Computed values

orthorhombic NbZrSi4 (Amm2) by SevenNet-0 (machine-learned potential) (remark: without LO-TO splitting) => maximum zone-center phonon frequency (no LO-TO splitting) 362 1/cm
monoclinic GaAlSc4N6 (C2) by GGA-PBE => mean distance d_avg of the 6 nearest atoms from the Ga site 2.198 Å
cubic V2CuSe4 (Fd-3m) by GGA-PBEsol => V/N 19.3 Å3/atom
tetragonal VNa3O4 (I-42m), +1.6% biaxial strain in the (001) plane by GGA-PBE => V/N 15.5 Å3/atom
hexagonal Na6AsBi (P-6m2) by GGA-PBEsol (remark: doubtful) => Hill-averaged shear modulus G_H 10.34 GPa, Young's modulus (Voigt–Reuss–Hill average) 26.60 GPa, single-crystal elastic constant C11 37.53 GPa, single-crystal elastic constant C12 20.65 GPa, single-crystal elastic constant C13 5.07 GPa, single-crystal elastic constant C33 50.42 GPa
tetragonal ordered InAs0.5P0.5 (P-4m2), +2% uniaxial strain along [001], other dimensions held by GFN1-xTB (tight binding) => elastic strain energy 2.572 meV per atom, uniaxial stress (+ tensile, − compressive) 1.502 GPa
tetragonal ordered SrHf0.5Zr0.5O3 (I4/m) by GGA-PBE => V/N 14.1 Å3/atom
orthorhombic ordered Zr0.25Hf0.75O2 (C222) by SevenNet-l3i5+D3(BJ) (machine-learned potential) => softest optical mode frequency at q = 0 (negative if unstable) 97.43 1/cm
tetragonal NiCoFe (I4mm) by revTPSS => magnetization M 1.71 μB per atom [experimental value: Fe0.3333Co0.3333Ni0.3333 (alloy, Fm-3m): saturation moment per atom 1.7 μB (5 K, SQUID magnetometry)]
cubic CrHf3N4 (Pm-3m) by r²SCAN => mean density of states in a window of roughly ±0.2 eV centred on E_F 0.268 states/eV per atom, spin polarization near the Fermi level 11.47 %, largest atomic spin magnetic moment 3.313 μ_B
trigonal PtTiSe2Te2 (P-3m1), at 3 GPa by rev-vdW-DF2 => magnetization M 0.05 μB per atom
rhombohedral ZrCdN2 (R-3m), on the lattice of SrZrN2 by GGA-PBE => average nearest-neighbor distance 2.376 Å, mean distance d_avg of the 6 nearest atoms from the Cd site 2.648 Å